{"compound": "Cu₂O₅S₂Sc₂Sr₃", "space_group": "I4/mmm, #139", "method": "DFT-r2SCAN", "length of lattice vector a [Å]": 4.066, "c lattice constant [Å]": 25.924, "measured": "a = 4.076, c = 25.985 Å (diffraction)"}